DFT results

Bi2Sn2O7 (bismuth pyrostannate) (C2/m, #12); PBEsol+D3; calculated E_g: 1.67 eV; vs measured: Bi2Sn2O7 (phase not stated): optical gap = 2.75 eV (Tauc plot, hydrothermal powder, UV-vis diffuse reflectance)
Zr3W2AlC2 (P3m1, #156); DFT (LDA); calculated E_g: 0.00 eV
LaAs2O4Br (P4/mmm, #123); HLE17; calculated E_g: 0.54 eV
NbAuLi (Cmme, #67), at 12 GPa; DFT-HSE06; calculated E_g: 0.00 eV
zinc-blende cadmium selenide, +3% strain along the [111] axis, no transverse cell relaxation; MN15; calculated E_g: 2.33 eV; vs measured: unstrained CdSe (zincblende, F-43m): band gap = 1.7 eV (300 K)
Sr2AsPS6 (R3, #146); DD-PBE0; calculated E_g: 3.43 eV
CdAsP (P3m1, #156); LDA+SOC; calculated E_g: 0.00 eV
NbAsP (C2/m, #12), strained +3.6% in shear between [001] and [010]; DFT-r2SCAN; calculated E_g: 0.00 eV
HgSbP (Cm, #8); HSE06+D3(BJ); calculated E_g: 0.00 eV
ordered RbNa0.5Li0.5Se (P-4m2, #115); DFT (LDA); calculated E_g: 2.19 eV
BaTi2O5 (barium dititanate) (Pmmn, #59); DFT-HSE06; calculated E_g: 4.88 eV; vs measured: BaTi2O5 (C2): band gap = 3.4 eV (single crystal, optical absorption edge)
CaMg3Sc2Ag6 (I4mm, #107); DFT-PBEsol; calculated E_g: 0.00 eV
Mg4Zn2S3Se3 (P3m1, #156), keeping the Cd4Zn2S3Se3 lattice; DFT-HSE06; calculated E_g: 2.92 eV
PbCd2Se3 (P3m1, #156); DFT-HSE06; calculated E_g: 1.66 eV
monoclinic gallium(II) telluride (C2/m, #12), uniaxial [010] strain of +3%; HSEsol; calculated E_g: 1.31 eV; vs measured: unstrained GaTe (C2/m): band gap = 1.65 eV (room-temperature photoluminescence peak)
TiMoSi3C5 (P3m1, #156), (0001) in-plane biaxial strain of +2%, no out-of-plane cell relaxation; WC; calculated E_g: 0.00 eV
AgTeO (P1, #1), (001)-plane biaxial strain: -2%; DFT-HSE06; calculated E_g: 1.04 eV
Al2S2Te (I41md); DFT-r2SCAN; calculated E_g: 3.12 eV
Ga3Al2P2Bi3 (R3m, #160), keeping the Ga3Al2P2Sb3 lattice; DFT (LDA); calculated E_g: 0.00 eV
MgCdHg2Se4 (Pm), on the lattice of MgCdHg2S4; DFT-HSE06 (remark: doubtful: a control may not isolate what it is meant to, or may not be quite as described); calculated E_g: 1.48 eV
ZrCuGe2 (P4/nmm, #129); DFT (LDA); calculated E_g: 0.00 eV
chalcopyrite zinc tin phosphide (I-42d, #122); MVS; calculated E_g: 1.87 eV; vs measured: band gap = 1.45 eV (298 K)
AgInC4N4 (P-43m, #215); B3PW91; calculated E_g: 6.08 eV
Al7N2P5 (R3m, #160); DFT-HSE06; calculated E_g: 1.03 eV